Calculated properties

## ScAl₄InN₆ (scandium aluminum indium nitride) (C2/m)
HSE06 hybrid DFT results
computed bandgap energy: 3.76 eV

## Sb2 Se3 (Pnma)
HSE06@PBE results
computed bandgap energy: 1.20 eV
observed: band gap 1.2 eV (300 K)

## monoclinic InSe (C2/m), sheet, 1 layer
PBE0@PBE results
computed bandgap energy: 3.03 eV
observed: InSe (gamma, layered, R3m): optical gap 1.9 eV (few layers, 2 layers, photoluminescence)

## 2H-SiC (P63mc), (10-10) surface, 5.4 Å film, hydrogen-capped
HSE06@PBE results
computed bandgap energy: 4.47 eV
observed: bulk SiC (2H, P63mc): band gap 3.2 eV

## KMg2AsS (I-4m2)
optB88-vdW results
computed bandgap energy: 1.07 eV

## HfVTe₄ (hafnium vanadium telluride) (P2/m), free-standing 2D crystal, 2L
rev-vdW-DF2 results
computed bandgap energy: 0.00 eV

## CSi3 (P2/m)
optB88-vdW results
computed bandgap energy: 0.00 eV

## SnSi₂ (tin silicide) (I4₁/amd)
WC results
computed bandgap energy: 0.00 eV

## IrNiSi₂ (iridium nickel silicide) (Pmn2₁), (100)-oriented surface, 12.2 Å slab
optB88-vdW results
computed bandgap energy: 0.00 eV

## Bi2 O2 Se1 (I4/mmm)
PBE0 results
computed bandgap energy: 1.81 eV

## B2 O3 (R3̄c), free-standing 2D crystal, 1 ML
DFT-LDA results
computed bandgap energy: 5.15 eV
observed: bulk B2 O3 (amorphous): optical gap 7.2 eV (UV absorption edge)

## Mo1 S5 Se1 W2 (Cm)
HSE06@PBE results
computed bandgap energy: 1.33 eV